Computed values

WCo7 (space group Fm-3m) was studied in HSE12s, where its calculated band gap equals 0.00 eV.
NbW2 (space group No. 227) (lattice fixed to that of ZrW2) was studied in r2SCAN, where its calculated band gap equals 0.00 eV.
SbAlAs2 (space group P3m1) was studied in PBEsol, where its calculated band gap equals 0.00 eV.
HLaO2 (space group No. 11) was studied in HSE06, where its calculated band gap equals 5.48 eV.
Within HSE06, CCaRu (space group No. 129) (pressure: 3 GPa) is found to have a calculated band gap of 0.00 eV.
Within r2SCAN, CdGaSSb (space group No. 160) ((11-20) in-plane biaxial strain of +1.5%) is found to have a calculated band gap of 0.30 eV.
Within LDA, fluorite-type platinum dialuminide (space group No. 225) (+2% axial strain along [111] at fixed cross-section) is found to have a calculated band gap of 0.00 eV. As measured, unstrained PtAl2 (Fm-3m) has a band gap of 0 eV (a metal, no gap).
C12H12F12 (space group No. 2) was studied in HSE06, where its calculated band gap equals 8.06 eV.
GeF4 (tetrafluorogermane) (space group No. 15) was studied in r2SCANh, where its calculated band gap equals 7.74 eV.
Within HSE06, ZrNbGe (space group P4/nmm) is found to have a calculated band gap of 0.00 eV.
Within r2SCAN50, ordered CsRbTe0.5Se0.5 (space group No. 39) is found to have a calculated band gap of 4.78 eV.
BiLaO4 (space group No. 15) was studied in r2SCAN, where its calculated band gap equals 1.38 eV.
Within HSEsol, Hg2MgTe6Zn3 (space group No. 156) is found to have a calculated band gap of 1.03 eV.
Within r2SCAN, Os6BSi2 (space group P-62m) is found to have a calculated band gap of 0.00 eV.
Within r2SCAN, Ag3C4N4NaS4 (space group No. 1) is found to have a calculated band gap of 3.03 eV.
ordered Ge1.25Si1.75C (space group No. 6) was studied in HSE06 (remark: doubtful), where its calculated band gap equals 0.32 eV.
Within HSE06, AgCa2Cl6Li (space group No. 146) ((0001) in-plane biaxial strain of +2%) is found to have a calculated band gap of 5.23 eV.
ZnTe (zinc telluride) (space group No. 181) ((11-20) in-plane biaxial strain of -3.6%) was studied in M05, where its calculated band gap equals 1.85 eV. When unstrained ZnTe (F-43m) is measured, the band gap is 2.26 eV (298 K).
Ga2P2Sr (space group No. 194) was studied in evGW0@r2SCAN, where its calculated band gap equals 0.82 eV.
Within HSE06, SrCuSF (space group P4/nmm) (-2.4% uniaxial strain along [001]) is found to have a calculated band gap of 2.90 eV. In the lab, unstrained SrCuSF (P4/nmm) shows a band gap of 3.1 eV.
Within DD-PBE0, C7H3ClN2O2 (space group No. 2) (pressure: 4.5 GPa) is found to have a calculated band gap of 4.43 eV.
Cl6IrLiRb (space group No. 162) was studied in HSE06, where its calculated band gap equals 0.00 eV.
Within PBEsol, Co3Ti5 (space group No. 123) (pressure: 12 GPa) is found to have a calculated band gap of 0.00 eV.
Nb15Sn (space group No. 221) was studied in OFR2, where its calculated band gap equals 0.00 eV.
Within WC, ordered SrCaSi0.5Ge0.5 (space group No. 74) (+3% (001) biaxial strain, out-of-plane dimension fixed) is found to have a calculated band gap of 0.39 eV.
AgIr5 (space group No. 123) was studied in HSE06, where its calculated band gap equals 0.00 eV.
Within SCAN+rVV10, CuSr (space group No. 166) ((0001) in-plane biaxial strain of +1.5%) is found to have a calculated band gap of 0.00 eV.
Within HSE06, beta-CCuNS (space group No. 160) ((10-10) in-plane biaxial strain of -2%) is found to have a calculated band gap of 3.39 eV. Experiment gives CCuNS (β, R3m) an optical gap of 3.6 eV (p-type, absorption edge at 345 nm, diffuse reflectance).
Ag2SmZn (space group No. 166) was studied in HSE06, where its calculated band gap equals 0.00 eV.
Within r2SCAN, CuLu3O6 (space group No. 2) (uniaxial [010] strain of -1.5%) is found to have a calculated band gap of 0.49 eV.
Within GW (G0W0@r2SCAN), Mg4S7Sn3 (space group No. 44) is found to have a calculated band gap of 0.65 eV.
Within r2SCAN+rVV10, CrCu2Se4 (space group No. 121) (uniaxial [001] strain of +2%) is found to have a calculated band gap of 0.18 eV.